Task: estimate the PBE result for InSc4N5 (I4/mmm).
Answer: formation energy per atom -1.4 eV atom⁻¹

Q: What does MACE-MPA-0 (machine-learned potential) give for Sn2Ge5Si (R3m) (under biaxial strain of -2% in the (0001) plane)?
A: The E_strain is 6.720 meV atom⁻¹ and the average in-plane stress (σ_xx + σ_yy)/2 (tensile > 0) is -2.136 GPa.

Task: estimate the r²SCAN+D3(BJ) result for Mo3SnS8 (P-6m2) (+1% biaxial strain in the (0001) plane, other dimensions held).
Answer: E_strain 2.958 meV atom⁻¹ and average in-plane stress (σ_xx + σ_yy)/2 (tensile > 0) 2.653 GPa

Task: estimate the PBE result for CuMgPBr (Pmm2).
Answer: density of states within about 0.2 eV of the Fermi energy 0.295 states/eV per atom and mean Fermi speed 4.064 10⁵ m/s

Task: estimate the r2SCAN result for Ti2SiGe (Pmma) (under biaxial strain of +2% in the (010) plane).
Answer: density of states within about 0.2 eV of the Fermi energy 0.419 states/eV per atom and average in-plane stress (σ_xx + σ_yy)/2 (tensile > 0) 3.217 GPa

Q: What does LDA give for ZnMg3S4 (P4/mmm)?
A: The formation energy per atom is -1.3 eV atom⁻¹.

Task: estimate the SevenNet-l3i5 (machine-learned potential) result for V2CSi (R-3m) (+2.25% biaxial strain parallel to (0001), zero out-of-plane strain).
Answer: E_strain 14.06 meV atom⁻¹ and average in-plane stress (σ_xx + σ_yy)/2 (tensile > 0) 8.355 GPa

Task: estimate the PBEsol result for ZnMg2Te3 (I-4m2).
Answer: computed E_gap 1.8 eV

Q: What does HSE06@PBE give for Al3PAs2 (P3m1)?
A: The computed minimum vertical band gap is 2.739 eV.

Task: estimate the LDA (VWN) result for CoCdO2 (Pmmm).
Answer: largest atomic spin magnetic moment 2.436 Bohr magnetons

Q: What does PBEsol give for ScSi2NbTe8 (Cm)?
A: The lattice constant a is 15.79 Å, the unit-cell parameter b is 3.812 Å, the cell parameter along the c axis is 10.71 Å, the ρ_calc is 6.261 g/cm³, the average nearest-neighbor distance is 2.676 Å and the conventional unit cell angle β is 90.22 °.

Task: estimate the SevenNet-l3i5 (machine-learned potential) result for CrZrN2 (P-3m1) (remark: not the ground state).
Answer: min. optical phonon freq. at Γ (imag. as negative) 134.7 cm^-1

Q: What does r2SCAN give for Au2ZnSiS4 (I-42m) (at 2 GPa)?
A: The lattice constant a is 5.236 Å, the cell parameter along the c axis is 11.65 Å, the ρ_calc is 6.403 g/cm³, the average nearest-neighbor distance is 2.250 Å, the shortest Zn nearest-neighbour distance is 2.337 Å and the longest Zn bond length in the first coordination shell is 2.337 Å.

Task: estimate the PBEsol result for Cs6ZnSnSe6 (Cm).
Answer: average distance from the Se site to its first coordination shell 2.532 Å

Q: What does vdW-DF-cx give for Sc2SeTe2 (R-3m)?
A: The formation energy per atom is -1.4 eV atom⁻¹.

Q: What does PBE give for InGaAs2 (P3m1) (on the lattice of InGaSb2)?
A: The computed E_gap is 0.0 eV.
Measurements on unstrained Ga0.5In0.5As (alloy, F-43m) find a band gap of 0.81 eV.

Task: estimate the RPBE result for Al2NiRu (P4mm) (+0.5% [001] uniaxial strain).
Answer: density of states within about 0.4 eV of the Fermi energy 0.478 states/eV per atom, E_strain 0.270 meV atom⁻¹ and uniaxial stress σ (positive in tension) 1.145 GPa

Task: estimate the rigid-ion Morse (force field) result for SnGe2SiO8 (C2).
Answer: isotropic shear modulus μ (Hill approximation) 20.54 GPa and Hill Young's modulus E_H 32.60 GPa

Q: What does CHGNet 0.3.0 (machine-learned potential) give for AlGa2P3 (P3m1) (under biaxial strain of +2% in the (0001) plane)?
A: The E_strain is 5.080 meV atom⁻¹ and the average in-plane stress (σ_xx + σ_yy)/2 (tensile > 0) is 1.809 GPa.

Task: estimate the PBEsol result for CuIr (P-6m2).
Answer: Debye temperature from elastic wave velocities 344.3 K

Q: What does rSCAN give for a sheet of SnTaS3Se?
A: The vacuum work function is 5.4 eV.

Task: estimate the LDA result for LaSbO3 (P21/m).
Answer: computed E_gap 2.1 eV

Task: estimate the PBE result for WBa3S6 (Fm-3m) (at 4.5 GPa) (remark: doubtful: the gap is so narrow that the bands may be crossed or inverted).
Answer: computed minimum vertical band gap 0.119 eV

Task: estimate the r²SCAN+D3(BJ)-ATM result for NbAlBa2O6 (P4/mmm) (remark: doubtful).
Answer: m_e* 0.45 m_e

Task: estimate the PBE result for AlB2-type HfB2 (P6/mmm) (+3% [0001] uniaxial strain).
Answer: V/N 10 Å3/atom
Measurements on unstrained HfB2 (P6/mmm) find a volume of 9.90 Å³/atom (diffraction).

Task: estimate the PBE result for Ni2OS (R-3m).
Answer: net spin moment 0.0 Bohr magnetons per atom

Task: estimate the PBE+D3(BJ) result for Mo2S3Se (P-3m1) (P-3m1 order with 20% unlike pairs).
Answer: ΔE relative to the P3m1 configuration 0.978 meV atom⁻¹

Q: What does PBEsol give for TiZrBa2O6 (P4/mmm) (+1% [110] uniaxial strain)?
A: The E_strain is 1.048 meV atom⁻¹ and the uniaxial stress σ (positive in tension) is 2.641 GPa.

Q: What does PBEsol give for B2 PdMn (+2% [001] uniaxial strain)?
A: The V/N is 14 Å3/atom.
Measurements on unstrained PdMn (Pm-3m) find a volume of 15.63 Å³/atom (diffraction).

Task: estimate the CHGNet 0.3.0 (machine-learned potential) result for Fe2BiTiO6 (R3).
Answer: V/N 12 Å3/atom

Q: What does GFN1-xTB (tight binding) give for MoSSe (P-6m2) (-2.25% biaxial strain in the (0001) plane) (remark: doubtful: it relaxed to a cell whose proportions differ from the given one's by over 8%)?
A: The computed minimum vertical band gap is 0.807 eV.

Task: estimate the PBEsol result for Ag5FBr4 (I4/mmm) (at 3 GPa).
Answer: lattice constant a 8.939 Å, cell parameter along the c axis 5.367 Å, ρ_calc 6.799 g/cm³, average nearest-neighbor distance 2.506 Å, shortest Br nearest-neighbour distance 2.645 Å and longest Br bond length in the first coordination shell 2.784 Å